First-principles data

K2BaBi3MnFe5O15 in Pmmn by r2SCAN → magnetization M 0.00 Bohr magnetons per atom
MnVO2 in R-3m by r2SCAN → magnetization M 0.00 Bohr magnetons per atom
Y2Zr5O10N2 in P-1 by r2SCAN → magnetization M 0.00 Bohr magnetons per atom
AlCr4O12 in R3c by r2SCAN+U → magnetization M 0.00 Bohr magnetons per atom
Y6TiF22 in P-1 by r2SCAN+rVV10 → computed E_gap 4.40 eV
Mo2Mn3Si in P63/mmc by PBEsol → density ρ 8.68 g cm⁻³, formation energy with respect to competing phases 4 meV/atom, DOS(E_F) 1.09 per eV per atom
NiScSe in P2/m by r2SCAN+rVV10 (remark: the magnetic order is undecided) → magnetization M 0.14 Bohr magnetons per atom
Co4Pd6Pt4Be in I4/mmm, double counting: fixed, bands: r2scan, kelvin: 600 by r2SCAN+DMFT at 600 K with a fixed double counting, paramagnetic → largest single-axis instantaneous local moment from dynamical mean-field theory 1.68 Bohr magnetons
Zr6MnRu3Al2O2 in R-3m by PBEsol → bulk modulus B 182 GPa
ZnGeO2 in Pca21 by r2SCAN → heat of formation -1.49 eV per atom
Ni2Pd6Ag in I4/mmm by r2SCAN → bulk modulus B 175 GPa
Cr3Ga in Pm-3n, j: 0.78, double counting: fixed, bands: pbesol, kelvin: 600 by PBEsol+DMFT at 600 K with J = 0.78 eV and a fixed double counting → magnetic-ion share of the DMFT DOS at the gap edge where that share is smaller (0 if gapless or if a wide band sets the gap) 0.00 %
Fe9Sn in P-1 by r2SCAN → density ρ 8.23 g cm⁻³, formation energy with respect to competing phases 24 meV/atom, cohesive energy of the solid 4.50 eV per atom, DOS(E_F) 0.60 per eV per atom
GdRuO3 in Pnma by r2SCAN → G 75 GPa, Young's modulus 199 GPa
Mn2VO6 in P42/mnm by r2SCAN+U → computed direct gap E_g^dir 0.51 eV
Th6Ir2O8H9 in P4/m by r2SCAN+rVV10 → heat of formation -2.29 eV per atom
Co3Ni3C(0001) surface in P-3m1 by PBEsol → surface energy γ 0.31 J/m^2
Fe2O3 (ferric oxide) in Pc by r2SCAN+U → average volume per atom 11.0 Å^3/atom; vs experiment: Fe2O3 (R-3c): volume = 10.06 Å³/atom (diffraction)
Ta3P(210) surface in P42/n by r2SCAN → surface energy γ 2.58 J/m^2
Y9Sb7O24 in R3m by HSE06 → computed direct gap E_g^dir 3.88 eV, computed E_g^SOC 3.87 eV
Bi2CrS4 in P3 by r2SCAN+rVV10 (remark: the magnetic order is undecided) → site magnetic moment (max.) 2.76 Bohr magnetons, J_s 0.00 T, abs((N_↑ − N_↓)/(N_↑ + N_↓)) at E_F 3 %, energy gain of the FM state over the most stable alternative spin configuration -2 meV per magnetic atom
LaAg2InO4 in P-1, no spin by r2SCAN → density ρ 7.10 g cm⁻³, cohesive energy of the solid 4.68 eV per atom, DOS(E_F) 0.062 per eV per atom
Co2Be(001) surface in I4/mmm by r2SCAN → surface energy γ 2.12 J/m^2
Sc4Mg3Ag3 in Amm2 by r2SCAN → average volume per atom 21.7 Å^3/atom